With LDA, we obtain for a sheet of GeTe an electron affinity of 3.71 eV.

With r2SCAN+D4, we obtain for a two-dimensional crystal of α-antimony telluride (1 layer) an electron affinity of 4.16 eV.

With GGA-PBE, we obtain for a neutral Te vacancy (next to 3 Bi and 3 Sb) in a sheet of BiSbTe3 (35-atom cell) an electron affinity of 4.21 eV.

With HSE06@PBE, we obtain for a two-dimensional crystal of Bi3Sb3Se4Te5 (remark: doubtful) an electron affinity of 4.11 eV.

When TiO2 (rutile, P42/mnm) is measured, the electron affinity is 3.9 eV (approximate). Calculations on the (010) surface of brookite TiO2 (space group Pbca) (13.9 Å film) with r²SCAN yield an electron affinity of 5.38 eV.

With PBE0@PBE, we obtain for a two-dimensional crystal of ordered Al0.25In0.75Se (space group P1) (4 layers) (remark: doubtful) an electron affinity of 3.45 eV.

With HSE06@PBE, we obtain for a sheet of W2MoTe3SSe2 (remark: doubtful) an electron affinity of 3.21 eV.

With LDA, we obtain for the (100) facet of ordered Si0.5Sn0.5 (space group Imm2) (4.2 Å film, hydrogen-capped) an electron affinity of 3.14 eV.

With HSE06, we obtain for the (010) facet of LuScAlN3 (space group Imm2) (9.0 Å film) an electron affinity of 2.36 eV.

Calculations on the (11-20) facet of ordered AlAs0.5P0.5 (space group P3m1) (9.9 Å film) with HSE06@PBE yield an electron affinity of 3.62 eV.

Experimentally, Ta2O5 (phase not stated) has an electron affinity of 3.3 eV. With GGA-PBE, we obtain for the (010) facet of tantalum pentoxide (space group Pmmn) (6.6 Å film) an electron affinity of 3.69 eV.

Experimentally, WS2 (R3m) has an electron affinity of 3.62 eV (film, 1 layer, inverse photoemission with UPS). Calculations on a two-dimensional crystal of tungsten disulfide (space group P63/mmc) (3 layers) with HSE06@PBE yield an electron affinity of 3.69 eV.

Calculations on the (001) facet of KSbS2 (space group C2/c) (5.9 Å film) with r²SCAN yield an electron affinity of 3.34 eV.

Calculations on a (101)-oriented film of RbInTe2 (about 8 Å thick, with K for the outermost Rb) with GGA-PBEsol yield an electron affinity of 3.41 eV.

Calculations on the (100) surface of Si3Ge2Sn (space group Imm2) (4.0 Å film, hydrogen-capped) with GGA-PBEsol yield an electron affinity of 3.29 eV.

With GGA-PBEsol, we obtain for the (11-20) surface of GaAl2N3 (space group P3m1) (6.2 Å film) an electron affinity of 3.63 eV.

With rVV10, we obtain for the (11-20) facet of B2NP (space group R3m) (8.7 Å film) an electron affinity of 4.65 eV.

With GGA-PBE, we obtain for a two-dimensional crystal of GeSb2SeTe3 (remark: doubtful) an electron affinity of 4.68 eV.

With GGA-PBEsol, we obtain for the (001) facet of scheelite zirconium germanate (5.3 Å film) an electron affinity of 3.71 eV.

With LDA, we obtain for the (010) surface of GeSiO4 (space group P21/c) (8.6 Å film) an electron affinity of 5.80 eV.

With GGA-PBE, we obtain for the (010) facet of Ge2N2O (space group Cmc21) (8.8 Å film) an electron affinity of 5.02 eV.

Calculations on the (110) facet of LiAgCl2 (space group P4/mmm) (8.0 Å film) with RPBE yield an electron affinity of 3.23 eV.

With HSE06@PBE, we obtain for the (001) facet of RbBSe3 (space group P21/c) (11.9 Å film) an electron affinity of 2.75 eV.

Calculations on a two-dimensional crystal of PAsO4 (space group Pnma) (2 layers) with HSE06@PBE yield an electron affinity of 3.96 eV.